DFT results

Be2BiI (space group P3m1) by r²SCAN+D4 -> computed VBM–CBM gap 0.29 eV
MoRe (space group Cmm2, no. 35), at p = 3 GPa by DFT-PBE -> electronic DOS in a window of about ±0.2 eV centered on the Fermi energy 0.915 states/eV per atom
BaCaFe4O7 (space group Cc, no. 9) by DFT-r2SCAN -> computed lowest unoccupied minus highest occupied band energy on the Brillouin-zone sampling grid (can exceed the band gap, 0 if smaller than 0.1 eV) 0.40 eV
TaCo2Al (space group P4/mmm, no. 123) by DFT-PBE (remark: doubtful: it includes the strain energy of another functional's geometry) -> formation energy per atom -0.32 eV per atom
LaScFe4 (space group F-43m, no. 216) by DFT-PBEsol -> net spin moment 1.12 μB per atom
CCOC (space group I4/mmm, no. 139), biaxial ε∥ = +1%, (001) plane by DFT (LDA) (remark: doubtful) -> strain perpendicular to the (001) plane -0.945 %
Sc3AlN4 (space group P3m1, no. 156), in the unit cell of In3AlN4 by MACE-MPA-0 (machine-learned potential) -> bulk modulus K 93 GPa
zinc-blende AlAs (space group F-43m), -3% biaxial strain in the (001) plane by DFT-PBE -> volume 22.8 A^3/atom [measured: unstrained AlAs (F-43m): volume = 22.67 Å³/atom (diffraction)]
Ba2SnAs2 (space group Cmc2_1, no. 36) by DFT-PBEsol -> volume 31.8 A^3/atom
YPt2CdP (space group P4/nmm) by SevenNet-0 (machine-learned potential) (remark: doubtful: it relaxed to a cell whose proportions differ from the given one's by over 8%) -> volume 20.0 A^3/atom
Al4Se3S (space group P3m1, no. 156), in the unit cell of Ga4Se3S by GW (G₀W₀@PBE) -> computed VBM–CBM gap 1.82 eV
Cs2NaAuCl6 (space group I4/mmm), at 1.5 GPa by DFT-PBE -> computed direct band gap 0.940 eV
AgH2AlCO5 (space group Imma, no. 74) by MACE-MPA-0 (machine-learned potential) -> shear modulus (VRH average) 17.84 GPa, isotropic Young's modulus in the Voigt–Reuss–Hill (VRH) scheme 48.36 GPa, ν_VRH 0.355, polycrystalline longitudinal sound velocity 4.721 km/s, vt (polycrystal) 2.236 km/s, Debye temperature (elastic) 340.4 K
CsRbClI (space group P4mm), -3.6% biaxial strain in the (001) plane, other dimensions held by MACE-MPA-0 (machine-learned potential) -> energy relative to the unstrained structure 14.10 meV atom⁻¹, direction-averaged in-plane stress σip (positive for tension) -1.403 GPa
CdHg4Se5 (space group Imm2) by SevenNet-l3i5 (machine-learned potential) -> lowest q = 0 optical phonon frequency ν_opt (minus sign if imaginary) 22.39 cm⁻¹
SrNbO3 (space group Imma) by DFT-PBE (remark: doubtful: it includes the strain energy of another functional's geometry) -> formation energy per atom -2.81 eV per atom